Simulation summary

Calculations on vacancy-ordered double perovskite cesium hexabromotellurate with r²SCAN+D4 yield an energy of formation of -1.24 eV/atom.
With PBE+D3, we obtain for DyFeO3 orthoferrite an energy of formation of -2.50 eV/atom. Measurements on it find a formation enthalpy of -1379 kJ/mol (compiled experimental thermochemistry).
With BLYP, we obtain for Be (beryllium) (P6_3/mmc, no. 194) (remark: the same as without the splitting, since it has no polar mode) a highest phonon at Γ with LO-TO splitting of 647 cm⁻¹.
Calculations on GaBr3 (gallium(III) bromide) (P2_1/c, no. 14) with r²SCAN-L yield a lattice constant a of 9.001 Å, a lattice constant b of 5.746 Å, a lattice constant c of 11.199 Å and a cell angle β of 107.79 degrees.
With optB86b-vdW, we obtain for HoMnO3 (holmium manganite) (P6_3cm, no. 185) a bulk modulus of 165 GPa.
With r²SCANh, we obtain for cubic BaF2 (Fm-3m) a bulk modulus of 62 GPa. In experiments on it, the bulk modulus is 57 GPa.
Calculations on Re2Al (I4/mmm, no. 139) with revPBE+D3 yield a volume of 13.9 Å³/atom.
Calculations on antifluorite disodium oxide with HSEsol yield a lattice constant a of 5.459 Å. Experimentally, Na2O (Fm-3m) has a = 5.55 Å (295 K).
With r²SCAN+D3, we obtain for Rb4Ge(P2Se6)2 (Pca2_1, no. 29) a lattice constant a of 14.131 Å, a lattice constant b of 7.313 Å and a lattice constant c of 24.303 Å. As measured, it has a = 14.188, b = 7.357, c = 24.291 Å (293 K, diffraction, on the paper's own axes).
With r²SCAN, corrected for spin-orbit coupling, we obtain for TaCl5 (tantalum pentachloride) (C2/m, no. 12) a calculated band gap of 3.05 eV.
With SCAN, we obtain for L12-ordered Mn3Ir a spin moment of Mn of 3.64 μB. Measurements on it find an ordered moment of 2.6 μB (L12 (AuCu3 type), for Mn).
Calculations on C16 Zr2Ni (I4/mcm) with rev-vdW-DF2 yield a lattice constant a of 6.461 Å and a lattice constant c of 5.183 Å. Experimentally, Zr2Ni (I4/mcm) has a = 6.477, c = 5.241 Å.
Calculations on NaCl-type barium monoxide with BLYP yield an energy of formation of -2.66 eV/atom. Measurements on it find a formation enthalpy of -548.1 kJ/mol (cubic, 298 K).
With DFT-PBEsol, we obtain for rock-salt tantalum monocarbide an energy of formation of -0.67 eV/atom. Experiment gives it a formation enthalpy of -143.6 kJ/mol (298 K).
With PBE+U, we obtain for RbCu2VS4 (Ama2, no. 40) a volume of 24.0 Å³/atom. In the lab, it shows a volume of 22.71 Å³/atom (293 K, diffraction).
With HSE06+D3, we obtain for demicheleite-(I) (bismuth sulfide iodide) a calculated band gap of 2.43 eV. In the lab, it shows a band gap of 1.59 eV.
With PBE0, we obtain for TiAu2 (I4/mmm, no. 139) (remark: in its own antiferromagnetic order) a net moment of 0.00 μB/atom.
With revTPSS, we obtain for C15 CePt2 a volume of 18.8 Å³/atom.
With DFT-r2SCAN, we obtain for Ba3NiTa2O9 (barium nickel tantalate) (P-3m1, no. 164) (remark: in its own antiferromagnetic order) a net moment of 0.00 μB/atom.
Calculations on trirutile nickel tantalate with BLYP yield a volume of 11.9 Å³/atom. Measurements on NiTa2O6 (P42/mnm) find a volume of 11.33 Å³/atom (diffraction).
Calculations on AsSeI (P2_1/c, no. 14) with HSE06+D3 yield a volume of 27.7 Å³/atom. In experiments on it, the volume is 30.09 Å³/atom (diffraction).
With DFT-HSE06, we obtain for LiYbW2O8 (P2/c) a calculated band gap of 4.52 eV.
Calculations on rock-salt cerium mononitride with vdW-DF2 yield an energy of formation of -1.62 eV/atom. Experiment gives CeN (Fm-3m) a formation enthalpy of -78.2 kcal/mol (298 K).
With evGW0, we obtain for α-K2Hg3Sn2S8 (structure relaxed with r2SCAN+rVV10) a calculated band gap of 2.67 eV. When K2Hg3Sn2S8 (Aea2) is measured, the optical gap is 2.4 eV (at an unstated temperature).